DFT results

When foordite tin niobate (uniaxial strain ∥ [100]: -1.2%) is calculated with PBEsol, the calculated electronic band gap is 1.71 eV. Experimentally, unstrained SnNb2O6 (C2/c) has an optical gap of 2.33 eV (roughly, with about 2.45 eV in most powders from a flux, at an unstated temperature, by diffuse reflectance).
We ran HSE06 on wurtzite cadmium selenide and found that its calculated electronic band gap is 1.57 eV. When it is measured, the band gap is 1.74 eV (α, 298 K).
We ran HSEsol+SOC on Zr2MgIn in Cmmm and found that its calculated electronic band gap is 0.00 eV.
We ran HSE06 on FeIr₇ in Fm-3m, no. 225 (external pressure of 10 GPa) (remark: not the ground state) and found that its calculated electronic band gap is 0.00 eV.